DFT results

formula & space group & case & functional & remark & result & experimental value \\
\hline
GaGeTe₃ & P3̄1m & - & r²SCAN+rVV10 & - & shear elastic modulus 15 GPa; E-modulus 38 GPa & - \\
SnMoO4 & I41md & - & HSEsol & - & calculated energy band gap 0.4 eV & - \\
Sc4TiNi5 & P4/mmm & - & r²SCAN & - & E_f -0.4 eV per atom & - \\
La4Bi3 & I-43d & - & r²SCAN+rVV10 & - & E_f -1.1 eV per atom & - \\
IrHgIn₃(100) surface & Pm3̄m & - & r²SCAN & - & surface energy per unit area 0.8 J/m² & - \\
SrAu2SiSe4 & C2221 & (010) surface & r²SCAN+rVV10 & - & surface energy per unit area 0.5 J/m² & - \\
SrFeP₂O₇ & P2₁/c & - & PBEsol+DMFT at 600 K with no U on the anions & - & E(α = 5 μm⁻¹) in DMFT (insulator) 6.2 eV; DMFT-calculated linear absorption coefficient for 633 nm light 0.0 per μm; R(633 nm) from DMFT 7 %; paramagnetic band gap in the DMFT optical calculation 3.2 eV; DMFT-calculated solar absorptivity at a film thickness of 200 nm 0.0 % & - \\
WRh₂Zn & Fm3̄m & - & r²SCAN & - & calculated energy band gap 0.0 eV & - \\
chalcopyrite magnesium silicon arsenide & - & - & HSEsol & - & magnetization M 0.0 μ_B/atom & - \\
AlZr₄N₃(101̄3) surface & P6₃/mmc & - & r²SCAN & - & surface energy per unit area 2.1 J/m² & - \\
Zr₃FeCo₈ & P4̄m2 & - & r²SCAN & - & magnetization M 1.1 μ_B/atom & - \\
AgSbSe & Pnma & - & r²SCAN+rVV10 & - & bulk modulus K 47 GPa & - \\
Zr₂ON₂ & C2/m & - & r²SCAN+rVV10 & - & mean atomic volume 12 A^3/atom & - \\
BaCaSi & Pnma & - & r²SCAN & - & calculated Kane energy parameter of the lowest vertical band-to-band transition 0.82 eV & - \\
Na₂HgF₆(101) surface & Pnnm & - & r²SCAN & - & surface energy per unit area 0.1 J/m² & - \\
CuMn₂O₆ & P3̄1m & - & r²SCAN & - & maximum on-site magnetic moment 2.27 μ_B; saturation magnetisation μ_0M_s 0.42 T; Fermi-level spin polarization magnitude 100 % & - \\
Sb₁₀Se₃ & R3̄m & - & r²SCAN+D4 & - & magnetization M 0.0 μ_B/atom & - \\
La3Re2O10 & C2/m & - & r²SCAN & - & mean atomic volume 13 A^3/atom & volume = 13.31 Å³/atom (diffraction) \\
AgCuZnSnSe₄ & I4̄ & gap: HSE06, wavelength: 2000, height: 310 & r²SCAN with the gap of HSE06, with independent particles & - & largest principal refractive index at 2000 nm 3.05 & - \\
ordered Hg₀.₂₅Cd₀.₇₅S & P4̄3m & - & r²SCAN+rVV10 & - & κ_L along the highest-κ direction at 300 K (r2SCAN, BTE) 2.01 W m-1 K-1 & - \\
ditantalum boride & I4/m & no spin & r²SCAN & - & mean atomic volume 14 A^3/atom & Ta2B (I4/mcm): volume = 13.56 Å³/atom (diffraction) \\
ordered Mg₀.₇₅Zn₀.₂₅S & P4̄3m & - & phonons at Γ and the response to a field (r²SCAN+rVV10) & - & static permittivity entered in the AMSET transport calculation 6.8; effective polar optical phonon energy 50 meV & - \\
chalcopyrite lithium indium telluride & I4̄2d & - & r²SCAN & - & a-axis lattice thermal conductivity at 300 K (r2SCAN, phonon BTE) 4.63 W m-1 K-1; κ_lat,b (300 K, BTE, r2SCAN) 4.63 W m-1 K-1; phonon thermal conductivity along the c axis at 300 K from r2SCAN Boltzmann transport calculations 6.37 W m-1 K-1; Λ_50 at 300 K (phonon BTE, r2SCAN) 142.3 nm; r2SCAN-BTE orientationally averaged lattice thermal conductivity at 300 K in the isotopically pure limit 5.31 W m-1 K-1; four-phonon contribution to the total scattering rate of heat-carrying phonons at 300 K (BTE, r2SCAN) 22.0 % & - \\
Zr₂₁S₈ & I4/m & - & r²SCAN, for the best-conducting or the mean polarisation & above a zero of ε1 at 2.24 eV that is too damped to count & lowest plasmon energy (best-conducting or mean polarization) 18.56 eV & - \\
forsterite (magnesium orthosilicate) & - & - & r²SCAN & - & a-axis lattice thermal conductivity at 300 K (r2SCAN, phonon BTE) 6.54 W m-1 K-1; κ_lat,b (300 K, BTE, r2SCAN) 12.09 W m-1 K-1; phonon thermal conductivity along the c axis at 300 K from r2SCAN Boltzmann transport calculations 13.97 W m-1 K-1; Λ_50 at 300 K (phonon BTE, r2SCAN) 30.0 nm; r2SCAN-BTE orientationally averaged lattice thermal conductivity at 300 K in the isotopically pure limit 11.07 W m-1 K-1; four-phonon contribution to the total scattering rate of heat-carrying phonons at 300 K (BTE, r2SCAN) 4.1 % & thermal conductivity = 3.3 W/(m K) (forsterite, ceramic), thermal conductivity = 5.12 W/(m K) (forsterite) \\
lead nickel vanadate & I4₁cd & - & r²SCANh & - & mean atomic volume 12 A^3/atom & - \\
α-gallium(III) oxide & R3̄c & - & r²SCANh & - & E_f -2.1 eV per atom & Ga2O3 (monoclinic, C2/m): formation enthalpy = -2.2576 eV/atom (298 K) \\
Gd₃CuO₆ & P1̄ & - & PBEsol, on the structure from r²SCAN+U, of the electrons alone, at long wavelengths & - & refractive index n (PBEsol) 2.616; PBEsol birefringence 0.631 & - \\
ZrGe₂O₆ & P3̄1m & - & r²SCAN & without LO-TO splitting & ω_max(Γ) 765 cm^-1 & - \\
KCuZrTe3 & Cmcm & - & r²SCAN & - & magnetization M 0.0 μ_B/atom & - \\
lanthanum copper oxytelluride & P4/nmm & - & r²SCAN & - & calculated Kane energy parameter of the lowest vertical band-to-band transition 0.00 eV & - \\
BaLaAlO₄ & P2₁2₁2₁ & - & r²SCAN & - & magnetization M 0.0 μ_B/atom & - \\